Crystal  Symmetry  Theory  Bulk modulus K [GPa]  lab value
tetragonal Al3GaSb4  No. 121  r²SCAN+rVV10  57  -
rhombohedral La7Mo7O30  No. 146  r²SCAN+U  104  -
tetragonal Ca4Pb3Tl  No. 139  r2SCAN  37  -
Magnéli phase tetravanadium heptoxide  -  r²SCAN+U  211  -
rhombohedral O12PoTe3  No. 148  r2SCAN  99  -
layered LiCoO2  R-3m  r²SCAN+U  164  bulk modulus 141 GPa (layered rhombohedral (O3), powder, 300 K, high-pressure synchrotron XRD)
rhombohedral Be2CuFO2  No. 166  r²SCAN+U  170  -
monoclinic AgCdHgInS4  No. 7  r²SCAN+rVV10  62  -
SiC  P-3m1  r2SCAN  219  SiC (β (3C), F-43m): bulk modulus 225 GPa (298 K, from elastic constants)
tetragonal BaCoLa2S5  No. 140  r2SCAN  63  -
triclinic Mg4O10Sn3  No. 2  r2SCAN  153  -
orthorhombic Ga2NiSc  No. 63  r2SCAN  119  -
rhombohedral AlCo2Rh3S6Se2  No. 166  r²SCAN+rVV10  104  -
orthorhombic Li3O8Ti4  No. 25  r2SCAN  169  -
K2AgAu  Cmcm  r²SCAN+rVV10  24  -
B1 scandium monophosphide  -  r2SCAN  103  -
CdGaAsS  I212121  r²SCAN+rVV10  65  -
CuMg2AlTe4  I-42m  r²SCAN+rVV10  47  -
trigonal CsFe3Te3  No. 147  r²SCAN+rVV10  23  -
monoclinic BaLa4O13Si3  No. 11  r2SCAN  111  -
hexagonal B6MgV2  No. 191  r2SCAN  227  -
rhombohedral I2LaSe4Sr2Y2  No. 166  r²SCAN+rVV10  36  -
Bi4As4O11S  Pc  r²SCAN+D4  34  -
CsGeTe2  P21/c  r²SCAN+rVV10  11  -
rhombohedral FeO6Rh3  No. 146  r²SCAN+U  241  -
orthorhombic Ga3InN4  No. 31  r2SCAN  180  -
RuPtAl2  P21  r2SCAN  200  -
orthorhombic IPZn2  No. 33  r²SCAN+rVV10  45  -
Cu2PdO4  I41/a  r²SCAN+U  42  -
Sc6SbS4  Cmcm  r2SCAN  92  -
tetragonal Cu3MgZn2  No. 123  r2SCAN  106  -
orthorhombic GeTaW  No. 46  r2SCAN  240  -